Calculated properties

When ZrBr₄ (P2/c, monoclinic) ((001)-plane biaxial strain: +1.5%) is calculated with LDA, the average volume per atom is 29.7 Å³/atom.
When LiAu (R-3m) is calculated with PBEsol, the average volume per atom is 15.4 Å³/atom.
We ran MACE-MPA-0 (machine-learned potential) on Pb2HfRuO6 (Fm-3m) and found that its average volume per atom is 13.6 Å³/atom.
When HfWTi2O8 (Pm) (-3% uniaxial strain along [100]) is calculated with SevenNet-0 (machine-learned potential), the average volume per atom is 11.5 Å³/atom.
When Co₃NiSi₈ (R3̄m, rhombohedral) ((101̄0)-plane biaxial strain: +1%) is calculated with PET-OMat-S (machine-learned potential), the average volume per atom is 13.0 Å³/atom.
We ran PBEsol on FeSi-type RuSi (P213) and found that its average volume per atom is 12.9 Å³/atom.
When NaFeO₂ (C2/m, monoclinic) (-1% [001] uniaxial strain) is calculated with PET-OMat-S (machine-learned potential), the average volume per atom is 10.9 Å³/atom. As measured, unstrained NaFeO2 (Pna21) has a volume of 13.60 Å³/atom (diffraction).
When Ba2ZrSnO6 (P4/mmm) (-1.2% biaxial strain in the (001) plane) is calculated with rigid-ion Morse (force field), the average volume per atom is 14.2 Å³/atom.
When HfTiNb2N4 (Pmm2) is calculated with MACE-MPA-0 (machine-learned potential), the average volume per atom is 10.7 Å³/atom.
When SiGe (P3m1, trigonal) is calculated with GFN1-xTB (tight binding), the average volume per atom is 23.1 Å³/atom.
When BeS₂ (Cccm, orthorhombic) ((001)-plane biaxial strain: +1.5%) is calculated with PET-OMat-S (machine-learned potential), the average volume per atom is 21.5 Å³/atom.
When AlB₄N₃P₂ (Cm, monoclinic) is calculated with r²SCAN+D3(BJ), the average volume per atom is 12.6 Å³/atom.
When ZnSnN₂ (R3m, rhombohedral) is calculated with r2SCAN, the average volume per atom is 13.6 Å³/atom.
We ran GFN1-xTB (tight binding) on GeSi₇ (R3m, rhombohedral) ((0001)-plane biaxial strain: -2%) and found that its average volume per atom is 21.6 Å³/atom.
When SnSi₅C₂Ge₄ (Pm, monoclinic) is calculated with PBEsol, the average volume per atom is 17.6 Å³/atom.
When 2H-GaP ((112̄0)-plane biaxial strain: +1.5%) is calculated with GFN1-xTB (tight binding), the average volume per atom is 23.0 Å³/atom. In the lab, unstrained GaP (F-43m) shows a volume of 20.24 Å³/atom (diffraction).
When Pb₃Si₃N₈ (P6̄, hexagonal) is calculated with PBEsol, the average volume per atom is 13.7 Å³/atom.
When BiI₂ (I4/mmm, tetragonal) is calculated with PBE+D3(BJ), the average volume per atom is 33.6 Å³/atom.
We ran rigid-ion Morse (force field) on Ba₂ZrTiO₆ (Pmm2, orthorhombic) (remark: doubtful) and found that its average volume per atom is 13.9 Å³/atom.
When BaHf₃O₆ (P4/mmm, tetragonal) is calculated with PBE, the average volume per atom is 14.1 Å³/atom.
We ran PBEsol on Mg₂SSe (Cm, monoclinic) and found that its average volume per atom is 24.3 Å³/atom.
When Rb₅Cl₃Br₂ (Immm, orthorhombic) ((001)-plane biaxial strain: +0.5%) is calculated with optB88-vdW, the average volume per atom is 37.6 Å³/atom.
When InGaPAs (P3m1, trigonal) is calculated with PET-OMAD-S (machine-learned potential), the average volume per atom is 24.1 Å³/atom.
We ran PBE on rutile-type TaO₂ and found that its average volume per atom is 12.0 Å³/atom. In the lab, TaO2 (I41/a) shows a volume of 11.31 Å³/atom (diffraction).
When Zn₂SnGeO₆ (R3, rhombohedral) ((0001)-plane biaxial strain: -1.2%) is calculated with rigid-ion Morse (force field), the average volume per atom is 10.3 Å³/atom.
We ran PBEsol on SiC (P6₃mc, hexagonal) ((0001)-plane biaxial strain: -0.5%) and found that its average volume per atom is 10.3 Å³/atom. Measurements on unstrained SiC (24-layer polytype, R3m) find a volume of 10.37 Å³/atom (diffraction).
When BSb (P6̄m2, hexagonal) is calculated with LDA, the average volume per atom is 21.9 Å³/atom.
We ran PET-MAD-S 1.6+D3(BJ) (machine-learned potential) on cubic BaZrO₃ (Pm3̄m, cubic) ((110)-plane biaxial strain: -1.2%) and found that its average volume per atom is 14.5 Å³/atom. Measurements on unstrained BaZrO3 (Pm-3m) find a volume of 14.73 Å³/atom (diffraction).
We ran r2SCAN on SnSi₇ (Amm2, orthorhombic) ((001)-plane biaxial strain: -1%) and found that its average volume per atom is 21.5 Å³/atom.
We ran r2SCAN on GaSe (I4/mcm, tetragonal) (+1.2% [110] uniaxial strain) and found that its average volume per atom is 23.9 Å³/atom. Experimentally, unstrained GaSe (P63/mmc) has a volume of 24.13 Å³/atom (diffraction).
When Gd₂Co₃Ga₉ (Cmcm, orthorhombic) is calculated with PBE+U, the average volume per atom is 16.1 Å³/atom.
When ScAlN2 (Pm) is calculated with PBEsol, the average volume per atom is 9.8 Å³/atom.